DFT-LDA run on perovskite-phase CaTiO3 with Hf occupying 7 of the Ti sites in 8 formula units, one special quasirandom structure, stress-free (remark: not checked against measurements) finished: energy of formation from the perovskites, 0.125 CaTiO3 + 0.875 CaHfO3 = 36.3 meV per formula unit
GGA-PBEsol run on BCo (Pnma, #62), r2SCAN-relaxed structure, b < c < a (remark: it has a gap, or nearly one, in some functional, so may be no metal) finished: vF (Fermi-surface average) = 1.50 ×10⁵ m/s
GGA-PBEsol run on Cr3Si-type Nb3Sb, r²SCAN geometry finished: vF (Fermi-surface average) = 3.52 ×10⁵ m/s
rev-vdW-DF2 run on elementary step MoO2Cl2* + Al* → MoO2Cl* + AlCl* on Mo(321) (remark: this method puts whole depositions too far uphill) finished: ΔE of reaction with adsorbates at infinite separation = -0.20 eV
rev-vdW-DF2//r2SCAN+rVV10 run on bare Ru(0001), tetrakis(dimethylamido)hafnium adsorbed on a full inhibitor layer of pivalic acid (bound by tBuCOOH → C5H9O2* + ½ H2; 3.8 per nm²), less one molecule per cell,, 1.57 nm² cell (remark: not checked against measurements) finished: ΔE_ads for the molecularly adsorbed state (negative = stable) = -0.84 eV
r2SCAN+rVV10 run on bare (0001) surface of α-Al2O3, Cl atom (bonded to Ta; Cl-Ta 2.44 Å) of intact adsorbed TaCl5, adsorption density 0.73 nm⁻² finished: height relative to the topmost heavy atom of the surface before adsorption = 4.1 Å
RPBE run on ScGe (Cmcm) finished: unit-cell parameter a = 4.0662 Å, lattice parameter b = 10.2264 Å, unit-cell edge length c = 3.8202 Å [expt.: a = 4.007, b = 10.06, c = 3.762 Å (powder, diffraction, on the paper's own axes)]
r2SCAN+rVV10 run on amorphous Si3N4 with 4.3 NH2 and 4.3 NH per nm², reaction N-H* + MoO2Cl2 → N-MoO2Cl* + HCl at a full inhibitor layer of phenol (bound by phenol → C6H5O* + H*; 1.7 per nm²), 1.16 nm² cell (remark: one patch of a glass that a learned potential made; the slab has a lower form) finished: length of the reacting Mo–N bond in the transition-state structure = 2.01 Å, length of the reacting N–H bond in the transition-state structure = 1.40 Å, length of the reacting Mo–Cl bond in the transition-state structure = 3.27 Å, length of the reacting H–Cl bond in the transition-state structure = 1.50 Å